alpha-MnSO4 / DFT-r2SCAN / volume per atom: 12.1 Å3/atom; vs measured: volume 12.09 Å³/atom (diffraction)
1144-type Fe4CaKAs4 / DFT-r2SCAN / maximum local magnetic moment: 2.85 Bohr magnetons / magnetisation μ_0M: 0.00 T / magnitude of the spin polarisation P at the Fermi energy: 0.0 % / energy change from FM to the most stable non-FM ordering: -162 meV per magnetic atom
orthorhombic CrLi2O4 (Fddd, no. 70) / DFT-PBE / volume per atom: 14.4 Å3/atom; vs measured: CrLi2O4 (R-3): volume 12.68 Å³/atom (diffraction)
orthorhombic NiLi2GeO4 (Pmn21, no. 31) / r2SCAN+U / maximum local magnetic moment: 1.66 Bohr magnetons / magnetisation μ_0M: 0.00 T / energy change from FM to the most stable non-FM ordering: -6 meV per magnetic atom
cubic CaZrF6 (Fm-3m) / DFT-r2SCAN / ΔE_f: -4.11 eV per atom
tetragonal ZrSrO3 (I4/mcm, no. 140) / DFT-HSE06 / calculated E_g^dir: 5.29 eV
CaSc2ZnN (P4/mmm) / DFT-r2SCAN / shear modulus μ: 51.7 GPa / elastic modulus (E): 129 GPa
Li2SrSnSe4 (I-42m) / HSEsol / ΔE_f: -1.29 eV per atom
orthorhombic Pd2RbF5 (Imma, no. 74) / DFT-r2SCAN / net spin moment: 0.00 μ_B/atom
monoclinic VAgP2Se6 (C2, no. 5) / r2SCAN+rVV10 / volume per atom: 23.5 Å3/atom; vs measured: volume 23.35 Å³/atom (diffraction)
monoclinic FeCaF6 (Cc, no. 9) / r2SCAN+U / volume per atom: 13.8 Å3/atom
cubic CoMnSc2 (Fm-3m, no. 225) / DFT-r2SCAN / net spin moment: 1.01 μ_B/atom
orthorhombic Ga2ZnZr5 (Cmcm, no. 63) / DFT-r2SCAN / ρ: 6.78 g cm⁻³ / formation energy with respect to competing phases: 48 meV/atom / cohesive energy E_c: 4.88 eV per atom / total DOS at the Fermi energy: 1.06 per eV per atom
HoAl2 (Fd-3m) / DFT-PBEsol (remark: 4f levels left out) / calculated bandgap: 0.00 eV
monoclinic TaOIBr (C2/m, no. 12) / DD-r2SCANH with spin-orbit coupling / calculated bandgap: 2.17 eV
tetragonal GaEuHF4 (P4/nmm, no. 129) / r2SCAN+U, with Eu²⁺ and U = 5 eV / position of the lowest unoccupied 4f level (r2SCAN+U): 14.2 eV / energy position of the topmost occupied 4f state from r²SCAN+U: 3.2 eV